Z phase (NbCrN) by DFT-PBEsol => density of states within about 0.4 eV of the Fermi energy 0.392 states/eV per atom
Hf$_2$NbMo$_3$ (space group R$\bar{3}$m, No. 166), neutral Nb vacancy, cell size N$_{atoms}$ = 24 by MS-PBEl => density of states within about 0.4 eV of the Fermi energy 0.854 states/eV per atom
BeZnTe2 (space group I-42d) by PET-OMAD-S+D3(BJ) (machine-learned potential) => C$_{44}$ 42.77 GPa, Poisson's ratio (Voigt–Reuss–Hill average) 0.268, speed of sound (longitudinal, polycrystalline) 4.235 km/s, transverse wave speed c$_T$ in a polycrystalline solid 2.385 km/s, θ$_D$ from elastic constants 274.1 K
KIBr2 (space group R-3m), (10-10) surface, 9.1 Å film by DFT-r2SCAN => VBM depth below vacuum 6.26 eV
3R-LaCuO$_2$, Lu dopant on a La site, on 1 of 8 sublattice sites by DFT-HSE06 => calculated maximum gap around the Fermi energy 3.820 eV, calculated E$_{gap}$ (HOMO-LUMO) 3.820 eV
LiAg$_3$Bi$_4$Zr$_2$O$_8$Se$_4$ (space group C222, No. 21) by DFT-r2SCAN => conduction-band effective mass 0.23 m0
Zr$_2$Ir$_6$B (space group Fm$\bar{3}$m, No. 225) by DFT-PBEsol => density of states within about 0.4 eV of the Fermi energy 0.380 states/eV per atom
BaTiPt(100) slab (space group P4/nmm, No. 129), 11.3 Å thin film by PET-MAD-S 1.6 (machine-learned potential) => surface energy σ 1.02 J/m2
Rb2PBr5 (space group I4mm) by DFT-HSE06 => calculated band gap E$_g$ 3.10 eV
CoPd, (0001) film, about 8 Å thick ({111} on the underlying cubic axes) by rMS-RPBEl => net magnetic moment μ 1.10 Bohr magnetons per atom
Pd$_6$Cu$_5$Ge (space group Immm, No. 71), neutral Cu vacancy (next to 8 Pd), cell size N$_{atoms}$ = 24 by DFT-r2SCAN => average outward displacement of the defect's nearest neighbors -0.052 angstrom, maximum host-atom displacement 0.075 angstrom
LaCuO$_3$(010) slab (space group Pbcm, No. 57), 19.0 Å thin film by DFT-HSE06 => calculated band gap E$_g$ 1.94 eV
CoPt4Ni2Cu (space group P4mm), Mn substituting for Ni (site 2 of 2), 25% Mn by DFT-r2SCAN => density of states within about 0.4 eV of the Fermi energy 0.827 states/eV per atom, degree of spin polarisation around E$_F$ -39.90 %, cell spin magnetic moment 12.87 μB, max. atomic spin moment m$_s$ 3.828 μB
LiV$_3$O$_8$ (space group P2$_1$/m, No. 11) by DFT-r2SCAN => cell parameter a 6.687 angstrom, b 3.547 angstrom, c-axis length 11.74 angstrom
InGaSSe (space group P3m1, No. 156), sheet, 2-layer by rVV10 => conduction-band effective mass 0.16 m0
Zn4SnGeO8 (space group I-4m2), Cd substituting for Zn, 1 in 8 by DFT-HSE06 => calculated maximum gap around the Fermi energy 2.543 eV, calculated E$_{gap}$ (HOMO-LUMO) 2.543 eV
Si$_8$C$_2$Sn$_5$Ge (space group I$\bar{4}$2m, No. 121) by DFT-r2SCAN => formation energy from the elements 0.50 eV per atom
Bi3SbS3Te3 (space group Cm), As substituting for S (next to 3 Bi), 1 in 9 by r²SCAN+D3(BJ) (remark: doubtful) => substitution energy 1.24 eV
monteponite (CdO) by HSEsol (remark: doubtful) => calculated band gap E$_g$ 0.88 eV [experiment: optical gap = 2.5 eV]
Cs3YF6 (space group P-1), O substituting for F (site 1 of 3), 1 in 18 by SevenNet-l3i5 (machine-learned potential) => substitution energy 4.33 eV
V3AsN (space group Cmcm), (110) surface, 8.8 Å film by optB88-vdW => density of states within about 0.2 eV of the Fermi energy 0.880 states/eV per atom
Ag$_2$Sn$_3$Se$_8$ (space group C2/m, No. 12), neutral Ag antisite on the Sn site (site 1 of 2), 26-atom host supercell, chemical potentials taken from the elemental phases by DFT-PBEsol (remark: doubtful) => defect formation energy 0.84 eV
CaGa4O7 (space group C2/c), C substituting for O (site 2 of 4), 7.14% C by DD-PBE0 => calculated maximum gap around the Fermi energy 4.791 eV, calculated E$_{gap}$ (HOMO-LUMO) 4.791 eV, cell spin magnetic moment 2 μB, max. atomic spin moment m$_s$ 0.838 μB
ScSe5 (space group Cmcm), sheet, 2 layers by r²SCAN+D3(BJ) (remark: doubtful) => work function Φ 5.73 eV
CoCrS$_2$Br$_2$ (space group P2$_1$/m, No. 11) by r²SCAN+rVV10 => net magnetic moment μ 0.50 Bohr magnetons per atom
BaCaScTaO$_6$ (space group F$\bar{4}$3m, No. 216) by DFT-PBEsol => formation energy from the elements -3.23 eV per atom
FeAl (space group Pm-3m) by DFT-PBEsol => density of states within about 0.4 eV of the Fermi energy 1.161 states/eV per atom, degree of spin polarisation around E$_F$ -57.82 %, max. atomic spin moment m$_s$ 0.706 μB [experiment: ordered moment = 0 μB (for Fe)]
TaTiSi$_3$C$_5$ (space group Cm, No. 8) by r²SCAN+rVV10 => density of states within about 0.4 eV of the Fermi energy 0.190 states/eV per atom
Ca2MoN3 (space group P-1) by DFT-r2SCAN => average volume per atom 15.1 Å^3/atom
HfRuGe (space group Cc, No. 9), As dopant on a Ge site (next to 3 Hf and 6 Ru), on 1 of 12 sublattice sites by MACE-MPA-0 (machine-learned potential) => substitution energy -0.10 eV
Pd$_9$GaSn$_2$ (space group P4/mmm, No. 123), Zn dopant on a Pd site (site 4 of 4), 2.78% Zn doping by DFT-r2SCAN => density of states within about 0.4 eV of the Fermi energy 0.410 states/eV per atom
Sb$_4$Te$_4$Se$_3$S (space group P1, No. 1) by DFT-PBEsol => density 6.069 g/cc, average nearest-neighbor distance 2.647 angstrom, cell parameter a 7.281 angstrom, b 7.588 angstrom, c-axis length 7.820 angstrom, average distance between Se and its 3 nearest neighbours 2.794 angstrom